compound & symmetry & case & theory & remark & result & measured \\
\hline
LiAlO2 & P63/mmc & - & rigid-ion Morse (force field) & - & cell volume per atom 9.9 A^3/atom & LiAlO2 (P41212): volume 10.43 Å³/atom (345 K, diffraction) \\
tetragonal InLiO (indium lithium oxide) & P-42m & - & DFT-PBEsol & without LO-TO splitting & top zone-centre optical mode 671 cm⁻¹ & - \\
trigonal WMoSe3Te & P3m1 & -3.6% equibiaxial strain in (0001), other strain components zero & PBE+D3(BJ) & - & electron band mass 0.42 m₀ & - \\
rhombohedral intermetallic Ti2Ru4PtAl3 & R3m & +3% [0001] uniaxial strain & DFT (LDA) & - & density of states N(E) averaged over approximately EF ± 0.2 eV 0.355 states/eV per atom; energy difference ΔE with respect to the unstrained lattice 10.51 meV atom⁻¹; applied uniaxial stress (σ > 0 for tension) 8.107 GPa & - \\
monoclinic InVN2Cl2 & Cm & biaxial ε∥ = -1%, (100) plane & PBE+D3(BJ) & - & unit cell dimension a 17.16 Å; unit-cell parameter b 3.294 Å; unit-cell edge length c 3.929 Å; density 3.958 g/cm³; ⟨dNN⟩ 2.061 Å; smallest first-neighbour distance of nitrogen 1.646 Å & - \\
In3GaAl2N6 & P3m1 & P3m1 order with 25% unlike pairs & DFT-PBE & - & theoretical band gap 0.50 eV & - \\
SnGeSi2O8 & Imm2 & -2% biaxial strain in the (001) plane & SevenNet-l3i5 (machine-learned potential) & - & energy difference ΔE with respect to the unstrained lattice 7.526 meV atom⁻¹; average in-plane stress (tensile positive) -6.400 GPa & - \\
LiBaGaP2 & I-4m2 & -1% uniaxial strain along [001] & HSE06@PBE & - & theoretical band gap 0.97 eV & - \\
SiGa & Pm-3m & - & DFT (LDA) & - & cell volume per atom 15.9 A^3/atom & - \\
rhombohedral YInN2 (yttrium indium nitride) & R-3m & - & PBE0@PBE & - & theoretical minimum direct band gap 3.689 eV & - \\
monoclinic ordered MoS1.5Se0.5 & P21/m & - & GFN1-xTB (tight binding) & doubtful: it relaxed to a cell whose proportions differ from the given one's by over 8% & cell volume per atom 18.5 A^3/atom & - \\
In4GaAlN6 & Cm & - & revPBE & - & electron band mass 0.06 m₀ & - \\
PbTiCl3I3 & - & sheet, -0.8% biaxial strain in its plane & DFT-PBEsol & - & E_vac − E_CBM 5.06 eV & - \\
rhombohedral CuScCr2Se6 (copper scandium chromium selenide) & R3 & - & DFT-PBEsol & - & cell volume per atom 19.2 A^3/atom & - \\
table salt (NaCl) & - & +1.5% [111] uniaxial strain & HSE06@PBE & - & theoretical minimum direct band gap 6.439 eV & unstrained NaCl (Fm-3m): band gap 9.0 eV \\
Sr3DyMn2O8 & Amm2 & - & PBE+U & - & cell volume per atom 13.3 A^3/atom & - \\